First-principles data

ordered ZnS0.5Te0.5 in P-4m2, #115 | PBEsol | cell volume per atom: 23.4 Å³/atom
Rh2O3(II)-type indium oxide | r2SCAN | cell volume per atom: 12.4 Å³/atom; vs observed: In2O3 (R-3c): volume = 12.61 Å³/atom (diffraction)
ordered Zn0.5Cd0.5Rh2O4 in F-43m, #216 | SevenNet-l3i5 (machine-learned potential) | cell volume per atom: 12.2 Å³/atom
ordered Sn0.5Si0.5SSe in P1, #1 | MACE-MPA-0 (machine-learned potential) | cell volume per atom: 28.2 Å³/atom
2H-TaS2 in P63/mmc | PBE+D3(BJ) | cell volume per atom: 18.9 Å³/atom; vs observed: volume = 19.18 Å³/atom (diffraction)
ordered Sr1.5Ca1.5AuZn0.5Hg0.5 in Amm2, #38 | PET-OMAD-S (machine-learned potential) | cell volume per atom: 29.9 Å³/atom
ordered Hf0.5Ti0.5Si2 in Amm2, #38 | PBEsol | cell volume per atom: 15.0 Å³/atom
TaSiC2 in P63mc, #186 | MACE-MPA-0 (machine-learned potential) | cell volume per atom: 12.5 Å³/atom
CsTlClI in P4mm, #99 | PET-OMat-S+D3(BJ) (machine-learned potential) | cell volume per atom: 45.4 Å³/atom
Janus SnSSe in P3m1 | PET-OMat-S+D3(BJ) (machine-learned potential) | cell volume per atom: 24.2 Å³/atom
calcium fluoride (CaF2) in Fm-3m, #225 | PBEsol | cell volume per atom: 13.3 Å³/atom; vs observed: volume = 13.58 Å³/atom (diffraction)
SiSeS in Ima2 | PET-MAD-S 1.6+D3(BJ) (machine-learned potential) | cell volume per atom: 26.4 Å³/atom
Al6SbP2As3 in P31m, #157 | PET-OMAD-S+D3(BJ) (machine-learned potential) | cell volume per atom: 22.3 Å³/atom
bismuth telluride (Bi2Te3) in R-3m, #166 | SevenNet-0+D3(BJ) (machine-learned potential) | cell volume per atom: 33.5 Å³/atom; vs observed: volume = 33.87 Å³/atom (diffraction)
Ca2NI in R-3m, #166 | PBEsol | cell volume per atom: 22.0 Å³/atom
Hf2ZrNbO8 in C222, #21 | SevenNet-l3i5 (machine-learned potential) | cell volume per atom: 14.3 Å³/atom
ordered Sc0.5Al0.5N in P4/mmm, #123 | WC | cell volume per atom: 10.0 Å³/atom
CSi3 in R3m, #160 | PET-OMAD-S (machine-learned potential) | cell volume per atom: 14.5 Å³/atom
TiO2 in Pnma | PBEsol | cell volume per atom: 16.5 Å³/atom; vs observed: TiO2 (P42/mnm): volume = 10.38 Å³/atom (diffraction)
ordered CdSi0.5Ge0.5O3 in R-3, #148 | PBEsol | cell volume per atom: 9.8 Å³/atom
V2WTi in Fm-3m | PBE | cell volume per atom: 14.9 Å³/atom
In2Bi in P-6m2, #187 | PBEsol | cell volume per atom: 27.8 Å³/atom
B11 TiCu | LDA | cell volume per atom: 13.3 Å³/atom; vs observed: volume = 14.22 Å³/atom (diffraction)
calcite-type indium borate | LAK | cell volume per atom: 10.7 Å³/atom; vs observed: volume = 10.36 Å³/atom (296 K, diffraction)
Hf2SnSiO8 in I-4m2 | MACE-MPA-0 (machine-learned potential) | cell volume per atom: 12.3 Å³/atom
Au2CuSn3 in P-3m1, #164 | PBEsol | cell volume per atom: 21.1 Å³/atom
ordered PbS0.25Se0.75 in C2/m, #12 | PBEsol (remark: doubtful: it relaxed to a cell whose proportions differ from the given one's by over 8%) | cell volume per atom: 27.6 Å³/atom
Ag2AlInCl8 in P-1 | PBE+D3(BJ) | cell volume per atom: 23.8 Å³/atom
BiSb5Se3Te6 in Cm | PBE+D3(BJ) | cell volume per atom: 30.0 Å³/atom
NbWS2Te2 in Cm, #8 | rev-vdW-DF2 | cell volume per atom: 21.8 Å³/atom
B11 ZrAg in P4/nmm, #129 | MEAM (force field) | cell volume per atom: 20.0 Å³/atom; vs observed: volume = 19.85 Å³/atom (diffraction)
K4AgAuAs2 in C2/m, #12 | PBEsol | cell volume per atom: 28.8 Å³/atom